At the GW (G0W0 from HSE06) level, SnSi3 in R3m (under biaxial strain of +0.8% in the (0001) plane) shows a computed minimum direct energy gap of 1.075 eV. According to SOGGA, InCu in P63/mmc (at 20 gigapascals) (remark: without LO-TO splitting) has a highest optical phonon frequency at Γ of 338 cm-1. According to PET-MAD-S 1.6 (machine-learned potential), CdBe3S2Te2 in Pm has a V/N of 21.0 Å³/atom. At the r2SCAN meta-GGA level, RbPbTlBr6 in P312 (+0.75% biaxial strain in the (11-20) plane) shows an energy relative to the unstrained structure of 0.132 meV per atom and an avg. in-plane stress (+ = tension) of 0.070 GPa. According to DFT (PBEsol), FeAsS in P21/c has a ΘD (elastic) of 611.8 K. At the optB88-vdW level, CaAg3Si2 in Cmmm shows a V/N of 19.3 Å³/atom. At the HSE06 hybrid DFT level, HfZrMn2Fe2P4 in C222 shows a longitudinal wave speed cL in a polycrystal of 7.259 km/s, a polycrystalline transverse sound velocity of 4.213 km/s and a ΘD (elastic) of 598.9 K. According to DFT (PBEsol), Sc5Co4Fe in P4/mmm has a bulk modulus K of 130 GPa. At the AM05 level, TaMoPt2 in Cmmm shows a computed band gap of 0.00 eV. At the DFT (PBEsol) level, CaLaPdZn in F-43m shows a C44 of 25.62 GPa, an intraband plasma frequency ωp (isotropic average) of 4.491 eV, an orientation-averaged ρλ product of 12.59 10⁻¹⁶ Ω m², a ν_VRH of 0.332, a longitudinal wave speed cL in a polycrystal of 3.763 km/s and a polycrystalline transverse sound velocity of 1.887 km/s. At the r2SCAN meta-GGA level, Mo2TiS5Se in Cm (lattice fixed to that of Hf2TiS5Se) shows a computed band gap of 0.00 eV. At the DFT (PBEsol) level, Sc2Hf2O7 in C2/m (remark: without LO-TO splitting) shows a highest optical phonon frequency at Γ of 914 cm-1. At the r2SCAN meta-GGA level, ZrTa3Nb4 in P4/mmm shows a computed band gap of 0.00 eV. At the HSE06 hybrid DFT level, Nb2ZrC3 in Immm shows a V/N of 11.6 Å³/atom. At the HSE06 hybrid DFT level, AlInS2 in R-3m (remark: without LO-TO splitting) shows a highest optical phonon frequency at Γ of 397 cm-1. At the DFT (PBEsol) level, Zr5TaAu2 in P-4m2 shows a formation energy of -0.34 eV per atom. At the DFT (PBEsol) level, CuGa2AsS2 in I-4m2 shows a V/N of 19.7 Å³/atom. According to DFT (PBEsol), GaAl2N2P in Cm (-1.2% biaxial strain in the (100) plane) (remark: without LO-TO splitting) has a highest optical phonon frequency at Γ of 684 cm-1. At the HSE06 hybrid DFT level, W3Rh2Pt in P4/mmm (remark: without LO-TO splitting) shows a highest optical phonon frequency at Γ of 208 cm-1. At the r²SCAN+rVV10 level, Hf6CdAg5 in Cmm2 shows a formation energy of -0.11 eV per atom. According to DFT (PBEsol), LiLuZn in P-62m has a calculated density of 7.080 g cm⁻³, a mean nearest-neighbour (NN) spacing of 2.719 angstrom, an a-axis lattice constant of 6.678 angstrom, a c-axis lattice parameter of 4.505 angstrom and a ⟨dNN⟩ (Li site, 12-fold coordination) of 2.993 angstrom. According to HSE06 hybrid DFT, GaAl5P3As3 in Pmm2 (lattice fixed to that of GaAl5P3Sb3) has a computed band gap of 1.95 eV. According to r2SCAN meta-GGA, rhombohedral KNbO3 in R3m has a V/N of 13.0 Å³/atom. In experiments on KNbO3 (P4mm), the volume is 12.98 Å³/atom (diffraction). According to DFT (PBEsol), SrFe2O6 in P-31m (remark: not the ground state) has a polycrystalline shear modulus in the Voigt-Reuss-Hill approximation of 47.62 GPa, a Young's modulus (Voigt–Reuss–Hill average) of 125.3 GPa, a C11 of 217.4 GPa, a C12 of 97.67 GPa, a C13 of 71.56 GPa and a C33 of 140.1 GPa. According to r2SCAN meta-GGA, Ga4Te3Se3 in P1 has a lowest optical phonon frequency at Γ (imaginary shown as negative) of 46.09 cm-1, a direction-averaged optical dielectric constant of 7.921 and an isotropically averaged refractive index n(λ → ∞) of 2.814. At the HSE06 hybrid DFT level, Pb2CdS2Se in P-3m1 (at 3 gigapascals) shows a computed minimum direct energy gap of 1.234 eV. According to DFT (PBEsol), CsKS in R-3m (remark: without LO-TO splitting) has a highest optical phonon frequency at Γ of 179 cm-1. At the WC level, spinel CdAl2O4 (+3% shear deformation between [110] and [001]) shows a computed minimum direct energy gap of 2.614 eV. According to HSE06 hybrid DFT, CaZnGe in P63mc (at 0.5 GPa) (remark: doubtful: it relaxed to a cell whose proportions differ from the given one's by over 8%) has a lowest optical phonon frequency at Γ (imaginary shown as negative) of 59.05 cm-1. According to DFT (PBEsol), PtCu3 in Cmmm (on the lattice of PtPd3) has an intrinsic resistivity at 300 K of 7.9 micro-ohm cm. In the lab, unstrained PtCu3 (Fm-3m) shows a resistivity of 1.8 μΩ cm (298 K, disordered, phonon part only). At the DFT (PBEsol) level, SrMn2NAs in Cmcm shows a calculated density of 6.371 g cm⁻³, a mean nearest-neighbour (NN) spacing of 2.110 angstrom, an a-axis lattice constant of 3.854 angstrom, a cell length b of 10.87 angstrom, a c-axis lattice parameter of 7.130 angstrom and a ⟨dNN⟩ (Sr site, 4-fold coordination) of 2.668 angstrom. At the DFT (PBEsol) level, LiZrSe2 in P-3m1 shows a V/N of 19.4 Å³/atom.